Calculated properties

alpha-rhombohedral elemental boron, [11$\bar{2}$0] axis strained by +1.6%, remaining dimensions unchanged
functional: DFT-HSE06
theoretical bandgap: 2.2 eV
experiment: unstrained B (phase not stated): band gap = 1.6 eV (298 K, indirect)

Ti$_{5}$Rh$_{3}$ intermetallic [Im$\bar{3}$m]
functional: WC
theoretical bandgap: 0.0 eV

carborundum [P3m1]
functional: GW (G₀W₀@HSE06)
theoretical bandgap: 2.1 eV
experiment: SiC (6-layer polytype, P63mc): band gap = 3.02 eV (an indirect gap, less the exciton's binding energy, at 4.2 K, by photoluminescence)

CoSc2O [R-3m], -2% uniaxial strain along [0001]
functional: HSEsol
theoretical bandgap: 0.0 eV